compound; space group; system; functional; remark; result; expt.
ordered HfSe₀.₂₅S₁.₇₅; -; isolated sheet; DFT (PBEsol); doubtful; calculated band gap 0.93 eV; -
EuTiGe3O9; P-6c2; -; PBE+U; -; largest spin moment on one atom 6.740 μB; -
ordered W₀.₅Mo₀.₅S₂; -; isolated sheet, +1.5% uniaxial strain along a shortest lattice vector, other dimensions held; SCAN; -; electron affinity 4.44 eV; -
SbCrN; P4/nmm; -; rSCAN; doubtful: it includes the strain energy of another functional's geometry; energy of formation 0.60 eV/atom; -
MnCo₄Ni₃ intermetallic; P4̄m2, #115; -; SevenNet-l3i5 (machine-learned potential); -; "elastic constant C44 132.9 GPa; Poisson's ratio (Hill average) 0.268; longitudinal speed of sound in a polycrystal 5.675 km/s; transverse speed of sound in a polycrystal 3.194 km/s; elastic Debye temperature 474.4 K"; -
MnFe₂Ni₃ intermetallic; P2/m, #10; -1.5% biaxial strain in the (001) plane; SevenNet-l3i5 (machine-learned potential); -; volume 11.1 Å³/atom; -
W₂CuPt intermetallic; Pmm2, #25; -; DFT (PBEsol); -; volume 14.4 Å³/atom; -
MgHgZn2S4; P3m1; P3m1 order with 20% unlike pairs; SevenNet-l3i5 (machine-learned potential); -; volume 22.6 Å³/atom; -
AsRuSb; Pmn2₁, #31; -1% biaxial strain in the (010) plane; HSE06 hybrid DFT; -; calculated band gap 0.74 eV; -
PtCuAl3; P3m1; -1% biaxial strain in the (0001) plane; r2SCAN meta-GGA; -; "density of states within about 0.2 eV of the Fermi level 0.190 states/eV per atom; energy relative to the unstrained cell 2.839 meV/atom; mean in-plane stress, positive in tension -2.891 GPa"; -
Te; Pm3̄m, #221; -; r2SCAN+D3(BJ); -; volume 31.8 Å³/atom; Te (P3121): volume = 33.99 Å³/atom (diffraction)
HfSi₈TaTiV; Cm, #8; -1% uniaxial strain along [010]; DFT (PBEsol); -; volume 14.3 Å³/atom; -
La₂In intermetallic; P6₃/mmc, #194; +3% biaxial strain in the (0001) plane, other dimensions held; r2SCAN meta-GGA; -; "mean distance to the nearest neighbour 3.429 Å; shortest distance from In to its first shell of neighbours 3.352 Å; longest distance from In to its first shell of neighbours 3.801 Å"; -
ordered Sn₀.₂₅Si₀.₇₅; P4̄m2, #115; -; DFT (PBE); doubtful: the gap is so narrow that the bands may be inverted; mean electron mass 0.26 m_e; -
indium aluminum nitride In₂AlN₃; P3m1, #156; -1% biaxial strain in the (10-10) plane; DFT (PBEsol); -; "lattice constant c 16.42 Å; density 6.065 g/cm³; mean distance to the nearest neighbour 2.018 Å; shortest distance from N to its first shell of neighbours 1.866 Å; longest distance from N to its first shell of neighbours 2.179 Å; strain normal to the (10-10) plane 0.889 %"; -
iron selenide FeSe; Pnma, #62; -; DFT-LDA; -; density of states within about 0.2 eV of the Fermi level 0.872 states/eV per atom; -